| formula | space group | case | method | remark | result | experiment |
|---|---|---|---|---|---|---|
| Zn3Ni3(AsO4)4 | P21/c | - | r2SCAN+U | - | volume 12.0 Å³ per atom | - |
| platinum tin silicide Pt₇SnSi₂ | I4/mmm | - | r²SCAN | - | energy of formation -0.63 eV per atom | - |
| wollastonite-type CaGeO₃ | - | Pb-on-Ge substitution | r2SCAN, against HSE06's band edges | - | defect's donor level, below the conduction-band bottom 4.38 eV; defect's acceptor level, above the valence-band top 3.71 eV; defect's deepest level, from the nearer band edge 1.71 eV | - |
| calcium copper zinc oxide Ca₁₅Cu₁₆ZnO₃₂ | C2/m | - | r2SCAN+U | - | net moment 0.00 μB per atom | - |
| CuPt-type AgPd (02-21) surface | - | - | r2SCAN+rVV10 | - | work function 4.75 eV | - |
| calcium arsenide Ca₂As | R-3m | - | optB86b-vdW | - | net moment 0.00 μB per atom | - |
| Ta18Al6C12O | P-62m | no spin | r²SCAN | - | volume 12.9 Å³ per atom | - |
| CaAl2Si2-type As₂BaMg₂ | P-3m1 | start: r²SCAN | GW (G0W0@r2SCAN) | - | theoretical band gap 2.07 eV | - |
| Li-Ti compound LiTi₆₃ | Fmm2 | - | r²SCAN | - | net moment 0.00 μB per atom | - |
| Ga16MoTe7Se32 | I4/m | (110) surface | r²SCAN | may be polar | surface energy 0.43 J/m² | - |
| Mg-Ag compound MgAg₇ | Fm-3m | - | r²SCAN | - | energy of formation -0.05 eV per atom | - |
| barium copper oxide BaCu₃O₄ | Cmmm | - | r²SCAN | - | elongation of the equilibrium shape 1.06; flatness of the equilibrium shape 1.625; share of the equilibrium shape on its main form of face 54 %; mean surface energy of the equilibrium shape 0.74 J/m²; formation energy of a 5 nm particle -1.212 eV per atom; sphericity of the equilibrium shape 0.88 | - |
| Mn-Co compound Mn₅Co₂ | R-3m | - | r²SCAN | - | energy of formation -0.13 eV per atom | - |
| C40 VSi2 | P6422 | - | r²SCAN | the magnetic order is undecided | net moment 0.07 μB per atom | - |
| perovskite YTiO3 | Pnma | - | r²SCAN | - | energy of formation -3.53 eV per atom | - |
| Ta-Nb-Mo compound Ta₂Nb₃Mo₂ | R-3m | (0001) surface plane | r²SCAN | - | surface energy 2.80 J/m² | - |
| Ca₄O₉Sb₂ | P-3c1 | - | r²SCAN | - | density 4.46 g/cm³; energy above competing phases 17 meV/atom; cohesive energy 5.17 eV/atom | - |
| Ta2N | P-31m | (11-21) surface | r²SCAN | - | adsorption energy of N by r2SCAN -2.90 eV | - |
| iron titanium tantalum oxide FeTiTaO₆ | P4₂nm | ion: O, by: vacancy, directions: 3 | a learned potential (on structures that it relaxed and DFT didn't) | - | migration barrier for O by vacancies in all three directions, by a learned potential 1.52 eV | - |
| scandium molybdenum oxide Sc₃MoO₆ | R-3 | - | r²SCAN | - | net moment 0.00 μB per atom | - |
| IrSn3S | C2/c | - | r2SCAN+rVV10 | - | density 8.17 g/cm³; energy above competing phases 22 meV/atom; cohesive energy 4.54 eV/atom | - |
| manganese cobalt germanide MnCoGe | Pnma | - | r²SCAN | - | size of the spin polarisation at Fermi level 84 % | - |
| Cl₄₀GeTl₂₄Zn₇ (1 0 1) surface | I-4m2 | - | r²SCAN | perhaps lowered by a distortion | surface energy 0.13 J/m² | - |
| BaCu3Si2 | C2/m | (100) surface | r²SCAN | - | work function 2.51 eV | - |
| ScIr2 | P63/mmc | no spin | r²SCAN | - | energy of formation -0.85 eV per atom | ScIr2 (Fd-3m): formation enthalpy -199 kJ/mol (by direct synthesis calorimetry) |
| AsBi₇Ga₁₆S₃₂ | I4 | - | r2SCANh | - | energy of formation -0.71 eV per atom | - |
| hafnium tin oxide Hf₇SnO₁₆ | P1 | - | r²SCAN | - | volume 11.6 Å³ per atom | - |
| monoclinic Cu₂GeS₃ (0 1 0) surface | - | - | r²SCAN | on (010), C next to Ge, H to S | barrier to splitting adsorbed CH4 in r2SCAN 1.75 eV; barrier to splitting gaseous CH4 in r2SCAN 1.671 eV; energy of CH4's fragments side by side in r2SCAN -0.03 eV; transition-state energy for splitting CH4 in r2SCAN 1.67 eV | - |
| HfFeAl5 | P4/mmm | - | r²SCAN | - | spin polarisation of the current, negative for the minority spin 0.00 %; lowest plasma frequency of any direction 3.05 eV; highest plasma frequency of any direction 3.89 eV; resistivity times mean free path 17.4 10⁻¹⁶ Ω m²; resistivity times mean free path, along the best axis 15.3 10⁻¹⁶ Ω m²; resistivity times mean free path, along the worst axis 23.7 10⁻¹⁶ Ω m² | - |
| strontium copper arsenide Sr₂Cu₆As₅ | I4/mmm | (1 0 7) surface plane | RPBE | - | adsorption energy of O by RPBE 0.35 eV | - |
| Ga7AlSb8 | F-43m | Hf on Ga's site | the study of a defect in HSE06 (with r2SCAN+rVV10's lattice and size correction) | - | defect's deepest level by HSE06, from the nearer band edge 0.20 eV; Hf's donor level below the conduction-band bottom, by HSE06 0.20 eV | - |
| Cd2Sn2Sb3P | C2 | (111) surface | r2SCAN+rVV10 | - | surface energy 0.55 J/m² | - |